Computed values

We ran r²SCAN+rVV10 on wolframite-type NiMoO4 [P2/c] (-1.2% uniaxial strain along [100]) (remark: not the ground state) and found that its largest atomic spin magnetic moment is 1.666 Bohr magnetons. Experimentally, unstrained NiMoO4 (C2/m) has an ordered moment of 1.62 μB (for Ni, 1.5 K, neutron powder diffraction).

We ran hybrid DFT (HSE06) on Ni₂Pt₇ [#162] (external pressure of 2.5 GPa) and found that its theoretical band gap is 0.00 eV.

We ran DFT-PBEsol on MgBaTe₂ [#63] and found that its atomic volume is 35.6 Å3/atom.

We ran hybrid DFT (HSE06) on GaYCu₂Se₄ [#121] (lattice fixed to that of Cu₂InGaSe₄) and found that its theoretical band gap is 2.17 eV.